- ordered In0.5Ga0.5 [No. 12]: GGA-PBEsol average DOS within approximately ±0.2 eV of the Fermi level 0.408 states/eV per atom, average v_F 13.89 10⁵ m/s
- LiCrSi2O6 [C2/c], spins alternating (001) planes: GGA-PBE total magnetic moment per atom 0.00 μB/atom
- cubic CaZrO3 [Pm-3m], started as Pm-3m: WC calculated E_gap 3.24 eV
- 4H-germanium [No. 194], -1% biaxial strain in the (0001) plane: PW91 volume per atom 23.7 Å³/atom; vs expt.: unstrained Ge (Fd-3m): volume = 22.64 Å³/atom (298 K, diffraction)
- ordered Al0.125In0.125Ga0.75As [No. 121], -0.5% uniaxial strain along [100]: LDA volume per atom 22.7 Å³/atom
- WPtSe4 [P2/m]: rVV10 unit-cell edge length a 5.648 Å, b-axis lattice constant 3.613 Å, cell length c 6.647 Å, mass per unit volume 8.511 g/cc, ⟨d_NN⟩ 2.573 Å, cell angle beta (conventional cell) 91.72 °
- Sn2VS6 [No. 164]: PBE+D3(BJ) lowest ω_opt(Γ) (< 0 if imaginary) -154.8 cm⁻¹
- α-Si3N4 [P31c], -1.5% biaxial strain in the (0001) plane: SevenNet-0 (machine-learned potential) volume per atom 10.5 Å³/atom; vs expt.: unstrained Si3N4 (P31c): volume = 10.49 Å³/atom (diffraction)
- Al6PtNi [No. 187]: LAK average DOS within approximately ±0.2 eV of the Fermi level 0.411 states/eV per atom
- Sb2S3 (antimony(III) sulfide), sheet: GGA-PBE E_vac − E_VBM 5.91 eV
- PdPtSi2 [No. 31], -3% uniaxial strain along [100], other dimensions held: LDA (remark: doubtful) strain energy 10.66 meV atom⁻¹
- 4H-germanium carbide, started as P63mc: r2SCAN+rVV10 E_f 0.32 eV/atom